Computed values

## Na2CoF2Cl2 (C2/m), uudd state
HSE06 results
largest spin moment on one atom: 2.708 μB
energy relative to the parallel start: -0.139 meV per Co atom

## CsBiCl6 (R-3m)
HSE06 results
energy of formation: -0.96 eV/atom

## LaEuAg2Cu2Ge4 (C222), same cell size and shape as SrEuAg2Cu2Ge4
PBEsol results
net moment: 0.68 μB/atom

## dicobalt boride (I4/mcm), under uniaxial strain of -1% in the [110] direction
PBEsol results
volume: 8.4 Å³/atom
experiment: unstrained Co2B (I4/mcm): volume = 8.85 Å³/atom (diffraction)